Calculated properties

* Al$_2$AsN (space group No. 8), biaxially strained by +1% in the (010) plane: r2SCAN meta-GGA a-axis length 13.02 Å, b-axis length 3.537 Å, cell length c 6.179 Å, volumetric mass density 3.746 g/cm3, mean distance to the closest neighbouring atom 2.060 Å, smallest first-neighbour distance of nitrogen 1.893 Å
* BaPd$_2$CTe (space group No. 99), biaxially strained by -2% in the (001) plane: DFT (PBEsol) volume 20.3 Å3/atom
* CaMnAsBr (space group No. 25): DFT (PBE) (remark: not the ground state) calculated band gap E$_g$ 0.00 eV
* SbSBr (space group No. 62), biaxially strained by +2.25% in the (001) plane: HSE06@PBE calculated lowest direct band-gap energy E$_{dir}$ 2.512 eV [experimental value: unstrained SbSBr (SbSI type, Pnma): band gap = 2.22 eV]
* BaScO2I (space group Cmcm): SevenNet-0 (machine-learned potential) (remark: without LO-TO splitting) top zone-centre optical mode 577 cm⁻¹
* monoclinic W3ReS2Se6 (space group Pm): GFN1-xTB (tight binding) (remark: without LO-TO splitting) top zone-centre optical mode 412 cm⁻¹
* SiC (space group No. 69): DFT (PBEsol) average DOS within approximately ±0.2 eV of the Fermi level 0.338 states/eV per atom
* FeSbS2Se2 (space group P-6m2): rVV10 (remark: not the ground state) volume 21.8 Å3/atom
* epsilon-ZrH$_2$ (space group No. 139): DFT (PBEsol) a-axis length 3.517 Å, cell length c 4.332 Å, volumetric mass density 5.779 g/cm3, mean distance to the closest neighbouring atom 2.065 Å [experimental value: a = 3.527, c = 4.46 Å (diffraction), density = 5.61 g/cm³ (298 K)]
* WTiV2O8 (space group P2/m): TPSS average DOS within approximately ±0.4 eV of the Fermi level 0.411 states/eV per atom, degree of spin polarisation around E$_F$ 80.57 %, maximum local spin moment 1.405 μB
* Mg$_2$Sn (space group No. 225), lattice fixed to that of Mg$_2$Ge: DFT (PBE) bulk modulus B 83 GPa
* Co2HfSi2 (space group I4/mmm), -0.8% biaxial strain in the (001) plane: DFT (PBE) calculated band gap E$_g$ 0.00 eV